compound	space group	system	method	remark	result	experiment
SrPd₂Bi₂	#2	point defect Sb_Bi (5-fold site), site fraction 1/12	vdW-DF3-opt2	-	density of states within about 0.4 eV of the Fermi level 0.466 states/eV per atom	-
TaPd₂Cu(110) surface	#123	d_slab = 8.0 Å	DFT (LDA)	-	work function 4.88 eV	-
CoPd3Ni3	R3m	(11-20) surface, 5.2 Å film	DFT-PBEsol	-	work function 4.79 eV	-
Ti₂NbVO₈	#71	-	DFT-HSE06	doubtful	calculated widest gap near the Fermi level 2.097 eV	-
MgAl₂O₄ spinel	#227	point defect Ti_Mg, site fraction 1/8	evGW0@r2SCAN	-	calculated widest gap near the Fermi level 5.284 eV; calculated gap between filled and empty levels 3.024 eV	-
Ca5Mg	P-6m2	(11-20) surface, 7.6 Å film	DFT-r2SCAN	-	work function 2.67 eV	-
orthorhombic SiP₂	#62	2D sheet, 2L	HISS	-	calculated band gap 2.39 eV	bulk SiP2 (Pnma): optical gap = 2.06 eV (5.5 K, A-exciton photoluminescence)
HfWSi	Pnma	-	DFT-r2SCAN	-	lattice constant a 6.898 Å; lattice constant b 3.505 Å; lattice constant c 8.150 Å	-
delta-AuSn	-	point defect Ru_Au, site fraction 1/16	HISS	-	density of states within about 0.4 eV of the Fermi level 0.281 states/eV per atom	-
Nb₃MoRu₂(100) surface	#65	d_slab = 8.9 Å	HISS	doubtful: it includes the strain energy of another functional's geometry	surface energy 2.99 J/m²	-
Fe3Sn	Pm-3m	(111) surface, 8.6 Å film	DFT (LDA)	-	work function 4.55 eV	-
Sn₃Ge₃Si	#8	neutral point defect v_Sn (site 5 of 6), 42-atom supercell, elemental reference states	SCAN	doubtful: it includes the strain energy of another functional's geometry	formation energy 1.83 eV	-
Hf3Co4Ge4	C2/m	W substituting for Hf (6-fold site), 1 in 9	DFT-HSE06	-	substitution energy 2.83 eV	-
Pb₂O₃	#148	point defect Ge_Pb (6-fold site), site fraction 1/16	DFT-HSE06	-	calculated widest gap near the Fermi level 2.157 eV; calculated gap between filled and empty levels 2.157 eV	-
Ni8PtSi3	P-1	middle pair	DFT-HSE06	doubtful: it includes the strain energy of another functional's geometry	interaction energy of the pair (negative for attraction) -0.519 eV	-
Ti₃Zr₂C₂N₃	#12	-	DFT-PBEsol	-	formation energy -1.53 eV per atom	-
Co₃Ni(100) surface	#139	d_slab = 7.0 Å	SevenNet-l3i5 (machine-learned potential)	-	surface energy 2.53 J/m²	-
spinel Ni₂GeO₄	-	point defect Zr_Ni, site fraction 1/8	DFT-PBEsol	-	substitution energy -5.18 eV	-
WCr3	-	(110) film, about 8 Å thick	HSE12	-	work function 4.89 eV	-
Cd2Zn3O5	R-3m	Hg substituting for Cd, 1 in 8	PET-OMat-S (machine-learned potential)	-	substitution energy 1.90 eV	-
Ba₂AgAuO₄	#123	-	GAM	-	density of states within about 0.4 eV of the Fermi level 0.757 states/eV per atom	-
Cs₃CoH₆(110) surface	#225	d_slab = 6.2 Å	DFT-HSE06	-	distance between the film's outermost nuclei 4.468 Å; shortest distance between two atoms 1.529 Å	-
TiZrTaSe6	R3	sheet, 1 layer	r2SCAN+D3(BJ)	-	calculated band gap 0.00 eV	-
NbRu3Co2Al4	P4mm	(110) surface, 8.5 Å film	BEEF-vdW	-	density of states within about 0.2 eV of the Fermi level 0.754 states/eV per atom	-